Computed values

compound  space group  expt.  method  incompressibility [GPa]
Bi2SeS2  R3m  -  r2SCAN+rVV10  35
antiperovskite Ti3TlN  -  -  PBEsol  170
Ba2Zn3In5  Ibam  -  r2SCAN  45
Hf2Ti2N3  C2/m  -  r2SCAN  232
LaMg2Ni9  R-3m  -  r2SCAN  140
ordered Sn0.25Ge0.25Si0.5  I-42d  -  r2SCAN  73
Sc2RuIn  P4/mmm  -  r2SCAN  101
SrTeO3  P21/c  -  r2SCAN  48
Li2C2  Immm  bulk modulus 39 GPa (powder, synchrotron XRD in a diamond anvil cell)  r2SCAN+rVV10  45
Tl2O3  R-3c  Tl2O3 (cubic bixbyite-type, Ia-3): bulk modulus 156 GPa (300 K, high-pressure angle-dispersive powder XRD)  r2SCAN  130
SrGeN  R-3m  -  r2SCAN+rVV10  62
ZrNbSb  I4/mmm  -  r2SCAN  133
Hf4ON  P21/c  -  r2SCAN  187
Hf3Si  P42/n  -  r2SCAN  133
KBaGa  P-3m1  -  r2SCAN  10
Nb3AsTe3  P63/m  -  r2SCAN+rVV10  76
Ba3MnTa2O9  P-3m1  -  r2SCAN+U  147
LiMnVF6  P321  -  r2SCAN+U  71
Cs2MnCl4  I4/mmm  -  r2SCAN+U+rVV10  24
Ba2LaCu2NbO8  I4/mcm  -  r2SCAN+U  135
Si2ON2  Cmc21  -  PBEsol  125
CuAu2AsTe4  I-42m  -  r2SCAN+rVV10  60
ordered Cd0.5Zn0.5GeP2  I-4  -  r2SCAN+rVV10  81
umangite (Cu3Se2)  -  -  r2SCAN  83